Ge2Sn2S3Se (Pm), at 6 gigapascals / PET-OMat-S (machine-learned potential) / average volume per atom: 21 A^3/atom
Al2O3 (R3m), biaxially strained by +1.5% in the (0001) plane / SevenNet-l3i5 (machine-learned potential) / average volume per atom: 9 A^3/atom [observed: unstrained Al2O3 (R-3c): volume 8.47 Å³/atom (diffraction)]
In2AlP2Sb (I-4m2) / r²SCAN (remark: without LO-TO splitting) / highest Γ-point phonon frequency: 379 cm-1
hemimorphite (H2Zn2SiO5) / GGA-PBEsol / me*: 0.40 mₑ
HfSnO4 (I41/a), at 8 gigapascals / GGA-PBEsol / hole effective mass mh* harmonically averaged over directions: 1.850 mₑ
CdSnO2 (P4/nmm) / PET-OMat-S+D3(BJ) (machine-learned potential) / average volume per atom: 16 A^3/atom
FeNi (P4/mmm), lattice fixed to that of FePt / GGA-PBEsol / lowest Γ-point phonon frequency excluding acoustic modes (imaginary reported as negative): 138.5 cm-1
Zn5S3Te2 (C2), +1% uniaxial strain along [010] / PET-OMat-S (machine-learned potential) / average volume per atom: 24 A^3/atom
Fe4CoNi3 (I4/mmm), ε_[001] = -1.5%, uniaxial / MEAM (force field) / average volume per atom: 11 A^3/atom
Li2BiNbO6 (R3) / revTPSS / me*: 0.69 mₑ
SnC8Si (P1), P1 order with 80% unlike pairs / GGA-PBEsol / average volume per atom: 8 A^3/atom
Al2PAs (R3m) / GFN1-xTB (tight binding) / elastic tensor component C44: 29.42 GPa / ν (Hill average): 0.290 / theoretical Vickers hardness (Hv, empirical model): 5.071 GPa / polycrystalline longitudinal sound velocity: 6.056 km s⁻¹ / transverse wave speed cT in a polycrystalline solid: 3.294 km s⁻¹ / Debye temperature ΘD from the average sound velocity: 393.8 K
ScInN2 (P3m1) / GGA-PBEsol / lowest Γ-point phonon frequency excluding acoustic modes (imaginary reported as negative): 121.7 cm-1 / orientationally averaged electronic relative permittivity εr,∞: 6.930
2H-SiC, ε_[0001] = -1.5%, uniaxial / non-SCC DFTB (tight binding) / E_strained − E_unstrained: 3.997 meV atom⁻¹ / uniaxial stress σ (positive in tension): -8.323 GPa
GaB3SbAs3 (Ima2) / GGA-PBE (remark: doubtful: the gap is so narrow that the bands may be inverted) / me*: 0.23 mₑ
VAl3O6 (R3) / PET-OMat-S (machine-learned potential) / average volume per atom: 9 A^3/atom